First-principles data

With DFT (r2SCAN), we obtain for monoclinic Cu<sub>4</sub>ZnHgSn<sub>2</sub>Se<sub>6</sub>Te<sub>2</sub> (space group Cm, #8) (-3% uniaxial strain along [010]) a volume per atom of 25.0 A^3/atom.
With DFT (PBEsol), we obtain for α-Mg2V2O7 (space group P21/c) (-3% uniaxial strain along [010]) a min. optical phonon freq. at Γ (imag. as negative) of 106.4 cm⁻¹.
With hybrid DFT (HSE06), we obtain for monoclinic Pd<sub>3</sub>Mn<sub>7</sub> (space group C2/m, #12) (on the lattice of Pd3Ni7) a net magnetization of 2.82 μB/atom.
With DFT (PBEsol), we obtain for trigonal W<sub>2</sub>Mo<sub>2</sub>SSe<sub>7</sub> (space group P3m1, #156) (+1% biaxial strain in the (0001) plane) a hole effective mass (harmonic mean over directions) of 1.027 m0.
With AM05, we obtain for pyrochlore bismuth pyrostannate (space group Fd-3m, #227) a calculated lowest direct band-gap energy E<sub>dir</sub> of 2.981 eV.
Calculations on C1b NiMnSb with DFT (r2SCAN) yield a calculated bandgap energy of 0.00 eV. Measurements on it find a band gap of 0 eV (C1_b half-Heusler, metallic, no gap).
With GW (G0W0@PBE), we obtain for rhombohedral Ba<sub>2</sub>BiTaO<sub>6</sub> (at 12 GPa) a calculated lowest direct band-gap energy E<sub>dir</sub> of 3.182 eV. In experiments on Ba2BiTaO6 (R-3), the band gap is 3.2 eV (film, 40 nm, optical absorption).
Calculations on monoclinic Sc<sub>3</sub>Se<sub>2</sub>S<sub>2</sub> (space group C2/m, #12) with AM05 yield an electronic DOS in a window of about ±0.2 eV centered on the Fermi energy of 0.456 states/eV per atom.
Calculations on orthorhombic CV<sub>2</sub> (-2% uniaxial strain along [100]) with DFT (r2SCAN) yield a calculated bandgap energy of 0.00 eV. In the lab, unstrained VC0.5 (alloy, orthorhombic, Pbcn) shows a band gap of 0 eV (a metal, no gap).
Calculations on tetragonal FeCo<sub>2</sub>Sn (space group P4/mmm, #123) (+0.8% biaxial strain in the (001) plane) with DFT (r2SCAN) yield a net magnetization of 1.48 μB/atom. In experiments on FeCo2Sn (Fm-3m), the saturation moment per atom is 1.295 μB (film, 5 K, magnetometry).
With DFT (PBEsol), we obtain for orthorhombic Lu<sub>3</sub>Si<sub>5</sub>N<sub>9</sub>O (space group Pbcm, #57) a hole effective mass (harmonic mean over directions) of 0.952 m0, a modulus of rigidity (Hill average) of 110.6 GPa, an E<sub>VRH</sub> of 275.6 GPa, a Voigt-Reuss-Hill Poisson ratio ν<sub>VRH</sub> of 0.246 and a longitudinal sound velocity v<sub>l</sub> (polycrystalline) of 7.130 km/s.
With DFT (PBEsol), we obtain for tetragonal CuGaOTe (space group P4/nmm, #129) an electronic DOS in a window of about ±0.2 eV centered on the Fermi energy of 0.406 states/eV per atom.